Simulation summary

Formula, Symmetry, Case, measured, Theory, Remark, Result
CaB2F8, P-3m1, -, -, DFT-LDA, doubtful: it includes the strain energy of another functional's geometry, enthalpy of formation -3.4 eV/atom
Ag2GeSe8SiSn2, C2, ε_biax = -1% in the (010) plane, -, r2SCAN meta-GGA, -, lattice parameter a 8.791 Å; cell length b 10.69 Å; unit-cell parameter c 8.742 Å; theoretical density 4.795 g/cm^3; nearest-neighbor distance averaged over all atoms 2.427 Å; shortest bond length from Ge to its first coordination sphere 2.369 Å
K2HfHF5, Amm2, at 8 GPa, -, r2SCAN meta-GGA, -, calculated minimum direct energy gap 6.112 eV
AlCaIrTi, F-43m, -, -, B1WC, without LO-TO splitting, highest phonon wavenumber at q = 0 (without LO–TO splitting) 336 1/cm
Cu2S4TiZn, I-4, -, -, optB88-vdW, -, bulk modulus 81 GPa
Al5As7Ga3P, Pm, -, -, HSE06 hybrid DFT, -, calculated minimum direct energy gap 1.956 eV; 50th-percentile optical transition energy 5.200 eV
Hg2Sn2Sr3, Immm, fixed Sr3Zn2Sn2 cell, -, AM05, -, calculated energy band gap 0.0 eV
Al5AsGaP5, P3m1, -, -, GFN1-xTB (tight binding), -, volume 22 Å³ per atom
CaCl6RbSb, P312, -, -, DFT (PBEsol), -, bulk modulus 13 GPa
Ta3Nb2WC6, P3m1, -, -, PET-OMat-S (machine-learned potential), -, bulk modulus 317 GPa
Br2H4NiO2, C2/m, -, -, DFT (PBEsol), -, average distance from the Ni site to its 2 nearest neighbors 1.994 Å
CCl3F3Si, C2/m, -, volume 21.24 Å³/atom (diffraction), BEEF-vdW, -, volume 22 Å³ per atom
GaNiRu2Zr4, R-3m, uniaxial strain ε = +0.8% along [0001], -, PET-MAD-S 1.6 (machine-learned potential), -, volume 17 Å³ per atom
Co9CuTiW, R3m, uniaxial strain ε = -0.75% along [1-100], -, r2SCAN meta-GGA, doubtful, volume 11 Å³ per atom
AlF6K2, P-3m1, at p = 5 GPa, -, r2SCAN meta-GGA, -, volume 12 Å³ per atom
AlBHgO6Sn, R3, -, -, DFT (PBEsol), -, enthalpy of formation -1.8 eV/atom
CrW3Zr2, R-3m, -, -, PET-OMat-S (machine-learned potential), -, bulk modulus 196 GPa
CClN, I4mm, at 2 GPa, -, HSE06+D3, -, calculated minimum direct energy gap 6.481 eV; 50th-percentile optical transition energy 10.86 eV
Cu2Si2U, I4/mmm, -, -, r2SCAN meta-GGA, -, enthalpy of formation -0.4 eV/atom
B2CaLaNi6Pt2, P6/mmm, -, -, WC, -, enthalpy of formation -0.5 eV/atom
NiRh4Si2, R-3m, -, -, DFT (PBEsol), without LO-TO splitting, highest phonon wavenumber at q = 0 (without LO–TO splitting) 336 1/cm
Al4Ni2PtW, R3m, uniaxial strain ε = +0.75% along [11-20], -, HSE06 hybrid DFT, -, calculated energy band gap 0.0 eV
BiSTe, C2/m, ε_biax = +1% in the (001) plane, -, HSE06 hybrid DFT, -, calculated energy band gap 0.0 eV
PSeSn, Pnna, "(001) in-plane biaxial strain of -3%, no out-of-plane cell relaxation", -, rev-vdW-DF2, -, "orientationally averaged effective hole mass (harmonic average) 0.462 mₑ; E(ε) − E(0) 13.59 meV per atom; average in-plane normal stress (+ tensile, − compressive) -2.815 GPa"